First-principles data

crystal	symmetry	measured	functional	electron effective mass [m_0]
brannerite cadmium metavanadate	-	-	r²SCAN+rVV10	1.71
lead orthosilicate	I4/mmm	-	DFT (LDA)	0.32
hafnium tetrachloride	P2/c	-	r²SCAN+D3(BJ)	2.62
B1 silver chloride	-	electron mass = 0.3988 m_e (cyclotron resonance)	GLLB-SC	0.29